monoclinic MgInSe2I [P2/m, #10]; GGA-PBEsol (remark: without LO-TO splitting); top optical phonon: 299 cm⁻¹
tetragonal GaH2F [P4/mmm, #123]; GGA-PBEsol (remark: without LO-TO splitting); top optical phonon: 1741 cm⁻¹
cubic BaSrHf2O6 [Fm-3m, #225]; SevenNet-l3i5 (machine-learned potential) (remark: without LO-TO splitting); top optical phonon: 812 cm⁻¹
trigonal Te [P3_221, #154], [0001] axis strained by +3.6%, remaining dimensions unchanged; r²SCAN+rVV10 (remark: without LO-TO splitting); top optical phonon: 133 cm⁻¹ [measured: unstrained Te (P3221): highest zone-centre phonon 142 cm⁻¹ (Raman)]